First-principles data

Calculations on a substitutional O impurity at the F site in rhombohedral F3Ga with r2SCAN with HSE06 band edges yield an emission width at 300 K (hole capture at charge -1) of 0.81 eV.

With r²SCAN, we obtain for Nd3S4 (I-43d) a volume of 22.6 Å³/atom. In the lab, it shows a volume of 22.13 Å³/atom (diffraction).

Calculations on an O-site vacancy in Aurivillius-phase Bi2O9SrTa2 (No. 36) (site 4a at 0 0.21 0.48, in the growth that favours it most) with r2SCAN with HSE06 band edges (remark: further charges may be stable) yield a formation energy with Fermi level in mid gap of -0.01 eV.

Calculations on interstitial H in Ca4GeN4 (P21/c) (in the growth that favours it most) with r2SCAN with HSE06 band edges yield a formation energy with Fermi level in mid gap of 0.24 eV.